Calculated properties

compound & space group & case & method & remark & result & expt. \\
\hline
trigonal PbSiGe2 & #156 & - & MACE-MPA-0 (machine-learned potential) & - & elastic constant C44 18.16 GPa & - \\
orthorhombic LiPTeO6 & #74 & - & DFT-PBEsol & - & bulk modulus 148 GPa & - \\
rhombohedral AlB4N5 & #160 & - & GFN1-xTB (tight binding) & without LO-TO splitting & highest zone-center phonon 1129 cm-1 & - \\
monoclinic Sn2S3Se & #8 & at 1.5 GPa & r2SCAN+rVV10 & doubtful & electron effective mass 0.33 m_e & - \\
FeCoC2 & Pmc21 & - & DFT-PBE & - & density 7.018 g/cm³; mean distance to the nearest neighbour 1.730 Å; lattice constant a 2.526 Å; lattice constant b 3.761 Å; lattice constant c 6.914 Å; mean distance from the C site to its 2 nearest neighbours 1.502 Å & - \\
rhombohedral InAlO3 & #155 & - & GW (G0W0@PBEsol) & - & calculated band gap 3.98 eV & - \\
orthorhombic ScGe & #63 & -1% biaxial strain in the (100) plane & MACE-MPA-0 (machine-learned potential) & - & volume 19.0 Å³/atom & - \\
trigonal HgCd2Te3 & #156 & - & mBJ & - & calculated smallest direct gap 0.898 eV & - \\
monoclinic ScInAlN3 & #8 & - & SCAN & doubtful & hole mass (harmonic mean over directions) 1.279 m_e & - \\
orthorhombic PbHfS3 & #62 & -0.5% uniaxial strain along [010] & DFT-PBEsol & - & calculated band gap 1.11 eV & - \\
hexagonal BiTeCl & #186 & +0.75% uniaxial strain along [0001] & rVV10 & - & electron effective mass 0.19 m_e & BiTeCl (P63mc): electron mass = 0.191 m_e (doped, in the basal plane, Shubnikov-de Haas oscillations) \\
YSc2In3N6 & Cm & - & HSE03 & - & calculated band gap 2.28 eV & - \\